Calculated properties

The (010) surface of SrAgBiSe3 (space group P21/m) (10.4 Å film) was studied in r2SCAN+D3(BJ), where its calculated smallest direct gap equals 1.683 eV.
A freestanding sheet of PH4Br (space group #129) (2 layers) was studied in HISS, where its calculated smallest direct gap equals 5.125 eV.
double perovskite Ba2CdTeO6 was studied in DFT (PBEsol), where its calculated smallest direct gap equals 1.109 eV. In the lab, Ba2CdTeO6 (I4/m) shows a band gap of 3.3 eV (powder, diffuse reflectance).
Within HISS, CsRb3Au4 (space group R-3m) is found to have a calculated smallest direct gap of 1.970 eV and a hole mass (harmonic mean over directions) of 0.173 m_e.
Within DFT (PBEsol), the (11-20) B4PAsSb2 surface (space group #160) (8.7 Å film) is found to have a calculated smallest direct gap of 0.393 eV.
the (010) Ba2SrIn2As4 surface (space group #12) (4.3 Å film) was studied in DFT-LDA (remark: doubtful: the gap is so narrow that the bands may be crossed or inverted), where its calculated smallest direct gap equals 0.158 eV.
Within rVV10, a freestanding sheet of beta-As2Te3 (3 layers) is found to have a calculated smallest direct gap of 0.417 eV. When bulk As2Te3 (C2/m) is measured, the band gap is 1.0 eV (298 K).
Within HSE06 hybrid DFT, the (10-11) BaBi2O6 surface (space group #162) (14.8 Å film) is found to have a calculated smallest direct gap of 2.743 eV. In experiments on bulk BaBi2O6 (P-31m), the optical gap is 2.6 eV (diffuse reflectance).
the (100) ScCuOS surface (space group #129) (3.6 Å film) was studied in HSE06 hybrid DFT, where its calculated smallest direct gap equals 2.481 eV.
Na2CdSTe (space group #156) was studied in HSE06 hybrid DFT, where its calculated smallest direct gap equals 2.191 eV and its hole mass (harmonic mean over directions) equals 0.354 m_e.
the (100) ordered PbS0.75Se0.25 surface (space group #11) (7.9 Å film) was studied in HSE06 hybrid DFT, where its calculated smallest direct gap equals 1.832 eV.
Within DFT-LDA, the (100) ordered Cd0.8Hg0.2Se surface (space group #119) (6.5 Å film) is found to have a calculated smallest direct gap of 1.338 eV.
Within r2SCAN+D3(BJ), 16H polytype of CdI2 (space group #186) is found to have a calculated smallest direct gap of 2.847 eV. As measured, CdI2 (4-layer polytype, P-3m1) has a smallest direct gap of 3.6 eV (film, 150 nm, 295 K, optical absorption).
the (11-20) ordered SrAuP0.5As0.5 surface (space group #187) (4.4 Å film) was studied in r2SCAN meta-GGA, where its calculated smallest direct gap equals 1.006 eV.
Within r2SCAN+D3(BJ), the (100) ordered Mg0.5Zn0.5Se surface (space group #31) (6.1 Å film) is found to have a calculated smallest direct gap of 2.863 eV.
the (110) Fr2TlRhF6 surface (space group #225) (9.8 Å film) was studied in r2SCAN meta-GGA, where its calculated smallest direct gap equals 1.662 eV.
the (001) ordered LiTe0.5S1.5 surface (space group #14) (11.5 Å film) was studied in sX-LDA, where its calculated smallest direct gap equals 1.369 eV. When bulk LiTe0.5S1.5 (P21/c) is measured, the band gap is 1.95 eV (powder, diffuse reflectance).
A freestanding sheet of Te2O3F2 (space group #2) (2 layers) was studied in r2SCAN+D3(BJ), where its calculated smallest direct gap equals 4.079 eV.
A freestanding sheet of Na2H6PtO6 (space group #147) (1 layer) was studied in HISS+SOC, where its calculated smallest direct gap equals 5.734 eV.
Within MVS, ordered GeS0.5Te0.5 (space group #11) is found to have a calculated smallest direct gap of 1.004 eV.
The (100) surface of Rb2SrSn2Se4 (space group C2/m) (7.9 Å film) was studied in DFT-LDA, where its calculated smallest direct gap equals 1.357 eV.
Within r2SCAN meta-GGA, the (100) surface of CsPbBr3 (space group Cmcm) (4.5 Å film) is found to have a calculated smallest direct gap of 3.510 eV.
The (010) surface of CdZn4S2Te3 (space group Cm) (6.2 Å film) was studied in HSE06 hybrid DFT, where its calculated smallest direct gap equals 2.778 eV.
LiNbIrAl (space group #216) was studied in HISS, where its calculated smallest direct gap equals 1.897 eV.
Within HSE06 hybrid DFT, the (101) Cu2O surface (space group #96) (10.5 Å film) (remark: doubtful: the cells may differ in a second way, such as a distortion that only some of them made, so their differences needn't come from the stated change) is found to have a calculated smallest direct gap of 1.752 eV. In experiments on bulk Cu2O (Pn-3m), the band gap is 2.17 eV (300 K, direct).
the (100) ordered InGaS2.5Se0.5 surface (space group #5) (9.3 Å film) was studied in HSE06 hybrid DFT (remark: doubtful: the cells may differ in a second way, such as a distortion that only some of them made, so their differences needn't come from the stated change), where its calculated smallest direct gap equals 2.628 eV.
Within MS2, a freestanding sheet of ordered W0.5Mo0.5SeTe (space group #8) (2 layers) is found to have a calculated smallest direct gap of 1.154 eV.
GeSSe (space group Pmm2) was studied in HISS, where its calculated smallest direct gap equals 1.488 eV.
The (11-20) surface of SrBeAsH (space group P3m1) (5.9 Å film) was studied in PBEsol+D3(BJ), where its calculated smallest direct gap equals 1.493 eV.
Within PBEsol+D3(BJ), BaMgS2 (space group #62) is found to have a calculated smallest direct gap of 2.290 eV.
Within HSE06 hybrid DFT, the (001) AgBO2 surface (space group #15) (3.8 Å film) is found to have a calculated smallest direct gap of 4.574 eV.
the (010) Rb2LiVS4 surface (space group #70) (6.5 Å film) was studied in DFT-LDA, where its calculated smallest direct gap equals 1.716 eV.